First-principles data

ScAl4N5 [#119], -2.25% uniaxial deformation along [100]; r2SCANh; calculated smallest direct gap 3.689 eV; vs observed: Sc0.20Al0.80N (wurtzite, P63mc): band gap 5.4 eV (film, optical absorption)
tialite (Al2TiO5), -1.2% uniaxial deformation along [010]; r2SCAN meta-GGA; lattice constant a 3.607 Å; lattice constant b 9.235 Å; lattice constant c 9.683 Å; density 3.744 g/cm³; mean distance to the nearest neighbour 1.844 Å; shortest distance from O to its first shell of neighbours 1.817 Å; vs observed: Al2TiO5 (pseudobrookite, Cmcm): a = 3.6 Å (Cmcm setting, single-crystal X-ray diffraction, on the paper's own axes); unstrained Al2TiO5 (tielite (pseudobrookite type), Cmcm): density 3.73 g/cm³
BeMgCd2Te3Se [#8]; AM05; electron effective mass 0.13 electron masses
Mg6RuIn2 [P-62m]; HSE06 hybrid DFT; calculated band gap 0.00 eV
Zn2Cd2SSe2Te [#38]; DFT (PBEsol); bulk modulus 56 GPa
TaNS [#12]; TASK; hole mass (harmonic mean over directions) 1.232 m_e
Ca2HfZrSbP3 [#6], pressure: 2 GPa; SCAN+rVV10; density of states within about 0.2 eV of the Fermi level 0.156 states/eV per atom
MgSnPbTe3 [#44]; PET-OMAD-S (machine-learned potential); shear modulus (Hill average) 20.90 GPa; Young's modulus (Hill average) 53.56 GPa; Poisson's ratio (Hill average) 0.281; longitudinal speed of sound in a polycrystal 3.196 km/s; transverse speed of sound in a polycrystal 1.764 km/s; elastic Debye temperature 187.9 K
CdI2-type SiS2 [P-3m1], +2.4% shear strain between [11-20] and [0001]; r2SCAN+rVV10; mean distance to the nearest neighbour 2.302 Å; shortest distance from S to its first shell of neighbours 2.302 Å; longest distance from S to its first shell of neighbours 2.306 Å
MgHg3S4 [P-43m]; DFT (PBEsol); hole mass (harmonic mean over directions) 0.156 m_e; shear modulus (Hill average) 15.95 GPa; Young's modulus (Hill average) 43.92 GPa; elastic constant C11 70.86 GPa; elastic constant C12 53.55 GPa
MgZn5Se6 [P3m1]; DFT (PBEsol); elastic constant C13 37.28 GPa; elastic constant C33 112.5 GPa; elastic constant C44 20.15 GPa; Poisson's ratio (Hill average) 0.321; longitudinal speed of sound in a polycrystal 4.363 km/s; transverse speed of sound in a polycrystal 2.241 km/s
Au2Zn [#36]; HSE06 hybrid DFT; density of states within about 0.2 eV of the Fermi level 0.230 states/eV per atom